Calculated properties

| Formula | Space group | Case | Functional | Remark | Atomic volume [Å3/atom] | experiment |
|---|---|---|---|---|---|---|
| LiAgP$_2$S$_6$ | C2, monoclinic | -0.5% (010) biaxial strain | PBEsol | - | 20.1 | - |
| NbTiAl$_{10}$ | R$\bar{3}$, rhombohedral | - | PBEsol | - | 16.0 | - |
| Mg$_3$S$_2$Se | I$\bar{4}$m2, tetragonal | - | PET-MAD-S 1.6 (machine-learned potential) | - | 23.9 | - |
| β-AgBiSe$_2$ | - | - | r2SCAN | - | 24.8 | volume = 24.77 Å³/atom (diffraction) |
| TiMoN2 | P-3m1 | - | MACE-MPA-0 (machine-learned potential) | - | 9.9 | - |
| V5CN4 | R-3m | - | PET-OMAD-S (machine-learned potential) | - | 8.5 | - |
| Mg$_2$CdO$_3$ | C2/m, monoclinic | -1.5% (100) biaxial strain | PBEsol | - | 10.5 | - |
| 3C-GaP | - | - | PBEsol | - | 20.6 | volume = 20.24 Å³/atom (diffraction) |
| AlB$_3$P$_4$ | C2/m, monoclinic | - | rVV10 | - | 17.0 | - |
| CoNiSi$_4$ | R$\bar{3}$m, rhombohedral | - | PBE | - | 13.0 | - |
| ScZnAlO$_4$ | R3m, rhombohedral | -3.6% (0001) biaxial strain | PBEsol | - | 10.3 | - |
| SrIn$_2$ | P6$_3$/mmc, hexagonal | +1% axial strain in the [1$\bar{1}$00] direction | PET-OMAD-S (machine-learned potential) | - | 28.8 | - |
| ordered Mg$_{0.2}$Zn$_{0.8}$O | Cm, monoclinic | - | PBE | - | 12.3 | - |
| ordered Mg$_{0.5}$Zn$_{0.5}$Ga$_2$O$_4$ | F$\bar{4}$3m, cubic | - | MACE-MPA-0 (machine-learned potential) | - | 10.8 | - |
| hydrophilite (CaCl$_2$) | - | - | MACE-MPA-0 (machine-learned potential) | doubtful | 29.3 | volume = 28.09 Å³/atom (diffraction) |
| In$_4$N$_3$P | P$\bar{4}$3m, cubic | - | r2SCAN | - | 17.8 | - |